Calculated properties

According to HSE06, tetragonal Ti₄CuZn [P4/mmm] has a softest optical mode frequency at q = 0 (negative if unstable) of 121.0 cm^-1. At the GGA-PBEsol level, Sb2O5 [Fdd2] (-1% biaxial strain in the (001) plane) (remark: without LO-TO splitting) shows a highest phonon wavenumber at q = 0 (without LO–TO splitting) of 834 cm^-1. At the rVV10 level, monoclinic Sn₃GeSe₄ [Pm] shows a cell volume per atom of 27.9 Å^3/atom. According to r²SCAN, tetragonal GaAl₂P₂As [I4̄m2] (uniaxial strain ∥ [110]: +4.5%) (remark: without LO-TO splitting) has a highest phonon wavenumber at q = 0 (without LO–TO splitting) of 436 cm^-1. At the GGA-PBEsol level, hexagonal Ti₄AuSnC₂ [P6̄m2] shows a c33 of 299.6 GPa, a c44 of 60.09 GPa, a polycrystalline Poisson's ratio ν (Hill average) of 0.296, a longitudinal sound speed in the polycrystalline material of 5.784 km/s, a transverse acoustic velocity vT in polycrystalline form of 3.112 km/s and a θD from elastic constants of 429.0 K. According to mBEEF, trigonal Ga₂Al₄N₅P [P3m1] has an average DOS within approximately ±0.4 eV of the Fermi level of 0.036 states/eV per atom. At the HSE12 level, monoclinic BaSrPtI [P2₁/m] shows a computed E_gap of 0.00 eV. According to r²SCAN50+SOC, MgSc2SiO6 [R-3] has a computed E_gap of 10.17 eV. At the r²SCAN+rVV10 level, Pb2AlNbO6 [Fm-3m] (+3.6% shear strain between [001] and [110]) shows a ΔE vs. the undeformed cell of 5.665 meV per atom and a shearing stress (τ) of 4.212 GPa. At the r²SCAN level, Ti4N3O [Cmmm] shows a density ρ of 5.403 g/cm3, a ⟨dNN⟩ of 2.078 Å, a cell parameter a of 6.001 Å, a cell length b of 8.510 Å, a c-axis lattice parameter of 3.003 Å and an average nearest-neighbor distance at the 6-coordinate Ti site of 2.126 Å. According to AM05, orthorhombic HfTi₂Au₂NiAl₃ [Amm2] has an average DOS within approximately ±0.2 eV of the Fermi level of 0.521 states/eV per atom. At the SCAN level, ThSi2-type barium digermanide (remark: doubtful: it includes the strain energy of another functional's geometry) shows a ΔEf of -0.56 eV per atom. At the optB86b-vdW level, monoclinic PdIn₄Sb [C2/m] shows an average DOS within approximately ±0.2 eV of the Fermi level of 0.435 states/eV per atom. At the DD-r²SCANH level, triclinic KAgZnSeS [P1̄] (keeping the KAgCdSeS lattice) shows a computed lowest direct bandgap of 3.993 eV. According to HISS, cubic CdO (cadmium(II) oxide) [Fm3̄m] (under biaxial strain of +2.4% in the (001) plane) has a cell volume per atom of 13.1 Å^3/atom. As measured, unstrained CdO (Fm-3m) has a volume of 12.94 Å³/atom (diffraction). According to r²SCAN+rVV10, tetragonal TaZnSi₂ [P4/mmm] has an average DOS within approximately ±0.2 eV of the Fermi level of 0.590 states/eV per atom.